{"formula": "B1 TaC", "case": "uniaxial [111] strain of -1%", "xc": "PET-MAD-S 1.6 (machine-learned potential)", "average volume per atom [Å³/atom]": 11, "experiment": "unstrained TaC (Fm-3m): volume = 11.04 Å³/atom (diffraction)"}
{"formula": "OsRhAl2", "sg": "Fm-3m", "xc": "DFT-r2SCAN", "density of states N(E) averaged over approximately EF ± 0.2 eV [states/eV per atom]": 0.268, "average Fermi velocity [10⁵ m/s]": 9.268, "Hill-averaged shear modulus GH [GPa]": 137.3, "VRH Young's modulus [GPa]": 344.6, "elastic stiffness constant C11 [GPa]": 415.9, "elastic stiffness constant C12 [GPa]": 143.5}